First-principles data

With PBE, we obtain for Nb4TaN5 (niobium tantalum nitride) [Amm2, no. 38] a density of electronic states g(E) within roughly 0.4 eV on either side of the Fermi level of 0.116 states/eV per atom.

Calculations on Ag5CuSn2 intermetallic [Pm, no. 6] with revTPSS yield a density of electronic states g(E) within roughly 0.4 eV on either side of the Fermi level of 0.266 states/eV per atom.

With r2SCAN, we obtain for Hf substituting for Ta in VTaC2 [R-3m] (25% Hf) a density of electronic states g(E) within roughly 0.4 eV on either side of the Fermi level of 0.413 states/eV per atom.

Calculations on Pb_Ga (site 1 of 3) in Ti4Ga3Al intermetallic [Pmmm, no. 47] (site fraction 1/12) with PBE yield a density of electronic states g(E) within roughly 0.4 eV on either side of the Fermi level of 0.725 states/eV per atom.

Calculations on neutral V_Ta in HfTa3C4 (hafnium tantalum carbide) [Pm-3m, no. 221] (supercell size: 32 atoms) with PBE (remark: doubtful) yield a density of electronic states g(E) within roughly 0.4 eV on either side of the Fermi level of 0.255 states/eV per atom.

With rev-vdW-DF2, we obtain for TiMoS4 [P-6m2] (remark: doubtful) a density of electronic states g(E) within roughly 0.4 eV on either side of the Fermi level of 0.219 states/eV per atom.

Calculations on manganese aluminum boride MAB phase with r2SCAN yield a density of electronic states g(E) within roughly 0.4 eV on either side of the Fermi level of 0.385 states/eV per atom, a near-EF spin polarization of 38.63 % and a largest atomic spin magnetic moment of 0.520 Bohr magnetons. Experimentally, it has an ordered moment of 0.71 μB (for Mn, 1.6 K, neutron powder diffraction).

Calculations on Ag4Pb2SiGeS8 [C2, no. 5] with RPBE yield a density of electronic states g(E) within roughly 0.4 eV on either side of the Fermi level of 0.118 states/eV per atom.

With PBEsol, we obtain for Sb substituting for P in Na2Mn2PAs [P4mm] (1 in 4) a density of electronic states g(E) within roughly 0.4 eV on either side of the Fermi level of 0.602 states/eV per atom, a near-EF spin polarization of -15.39 %, a total spin moment per cell of 13.17 Bohr magnetons and a largest atomic spin magnetic moment of 1.666 Bohr magnetons.

With PBEsol, we obtain for AgTe3 (silver telluride) [Im-3m, no. 229] (remark: doubtful) a density of electronic states g(E) within roughly 0.4 eV on either side of the Fermi level of 0.490 states/eV per atom.

Calculations on Ti_Hf in C15 HfNi2 [Fd-3m, no. 227] (site fraction 1/8) with PBEsol yield a density of electronic states g(E) within roughly 0.4 eV on either side of the Fermi level of 0.830 states/eV per atom.

With WC, we obtain for a 2D sheet of HfNbSe4 (hafnium niobium selenide) a density of electronic states g(E) within roughly 0.4 eV on either side of the Fermi level of 0.432 states/eV per atom.

With r2SCAN, we obtain for Ni_Pd in FePdSi4 (iron palladium silicide) [R-3m, no. 166] (site fraction 1/4) a density of electronic states g(E) within roughly 0.4 eV on either side of the Fermi level of 0.415 states/eV per atom.

With PBE, we obtain for antiperovskite Sc3InC [Pm-3m] (remark: doubtful: the average over energy may be far from the value at the Fermi level itself, and can even change the other way) a density of electronic states g(E) within roughly 0.4 eV on either side of the Fermi level of 0.312 states/eV per atom.

With PBEsol, we obtain for Ga_Al in Ti2AlN (titanium aluminum nitride) [P63/mmc, no. 194] (Ga doping level: 25%) a density of electronic states g(E) within roughly 0.4 eV on either side of the Fermi level of 0.435 states/eV per atom.

Calculations on In_Mo in a sheet of WMoTe4 (tungsten molybdenum telluride) (site fraction 1/6) with r2SCAN+rVV10 yield a density of electronic states g(E) within roughly 0.4 eV on either side of the Fermi level of 0.274 states/eV per atom.

With r2SCAN, we obtain for a neutral Th vacancy in ThRu3B2 [P6/mmm] (36-atom cell) a density of electronic states g(E) within roughly 0.4 eV on either side of the Fermi level of 0.626 states/eV per atom.

Calculations on Ti2InC (titanium indium carbide) [P63/mmc, no. 194] with PBE yield a density of electronic states g(E) within roughly 0.4 eV on either side of the Fermi level of 0.382 states/eV per atom.

Calculations on Li2AgAu5 [C222] with LDA yield a density of electronic states g(E) within roughly 0.4 eV on either side of the Fermi level of 0.237 states/eV per atom and a ΔE_mix vs. I4/mmm LiAg3 and I4/mmm LiAu3 of -16.03 meV/atom.

Calculations on Ag_Cu in SnCuPF [P4/mmm, no. 123] (Ag doping level: 25%) with revPBE yield a density of electronic states g(E) within roughly 0.4 eV on either side of the Fermi level of 0.160 states/eV per atom.

With PBE, we obtain for Zn_Cu (site 2 of 2) in Cu3AsSe4 [I-42m, no. 121] (Zn doping level: 16.7%) a density of electronic states g(E) within roughly 0.4 eV on either side of the Fermi level of 0.430 states/eV per atom.

With TPSS, we obtain for Ta2Nb2C3N [P3m1, no. 156] a density of electronic states g(E) within roughly 0.4 eV on either side of the Fermi level of 0.406 states/eV per atom.

With PBE, we obtain for C_N in cubic zirconium nitride (site fraction 1/16) a density of electronic states g(E) within roughly 0.4 eV on either side of the Fermi level of 0.308 states/eV per atom.

With PBEsol, we obtain for Br_S (next to 3 Re) in MoRe3S4Te4 [R3m, no. 160] (site fraction 1/8) a density of electronic states g(E) within roughly 0.4 eV on either side of the Fermi level of 0.219 states/eV per atom.

With r2SCAN, we obtain for In_Ir in TiIrO4 (titanium iridium oxide) [Cmmm, no. 65] (site fraction 1/4) a density of electronic states g(E) within roughly 0.4 eV on either side of the Fermi level of 0.353 states/eV per atom.

With GFN1-xTB (tight binding), we obtain for TaSi3C4 [P3m1] a density of electronic states g(E) within roughly 0.4 eV on either side of the Fermi level of 0.312 states/eV per atom.

Calculations on Mo_Nb in TaNbC2 (tantalum niobium carbide) [C2/m, no. 12] (Mo doping level: 25%) with r2SCAN yield a density of electronic states g(E) within roughly 0.4 eV on either side of the Fermi level of 0.287 states/eV per atom.

With PBEsol, we obtain for FeCo3PtNi3 [P-4m2] a density of electronic states g(E) within roughly 0.4 eV on either side of the Fermi level of 1.092 states/eV per atom, a near-EF spin polarization of -54.07 % and a largest atomic spin magnetic moment of 2.646 Bohr magnetons.

With PBEsol, we obtain for neutral Br_S (site 2 of 2) in a sheet of CoCrS2Br2 (supercell size: 36 atoms) a density of electronic states g(E) within roughly 0.4 eV on either side of the Fermi level of 0.319 states/eV per atom, a near-EF spin polarization of 7.20 %, a total spin moment per cell of 18.46 Bohr magnetons and a largest atomic spin magnetic moment of 2.509 Bohr magnetons.

Calculations on V substituting for Ti in anti-CdI2-type Ti2O [P-3m1] (5.56% V) with PBE yield a density of electronic states g(E) within roughly 0.4 eV on either side of the Fermi level of 0.457 states/eV per atom.

Calculations on Nb_Ti in Hf3TiAl2C2 (hafnium titanium aluminum carbide) [P3m1, no. 156] (site fraction 1/4) with r2SCAN yield a density of electronic states g(E) within roughly 0.4 eV on either side of the Fermi level of 0.307 states/eV per atom.

With PBE, we obtain for a neutral B interstitial in W2C [P-31m] (27-atom cell) a density of electronic states g(E) within roughly 0.4 eV on either side of the Fermi level of 0.516 states/eV per atom.